DFT results

## RhSb3 [Im-3]
revPBE results
remark: doubtful: it includes the strain energy of another functional's geometry
formation energy per atom: -0.31 eV per atom
expt.: formation enthalpy = -135.2 kJ/mol (powder, high-temperature direct synthesis calorimetry)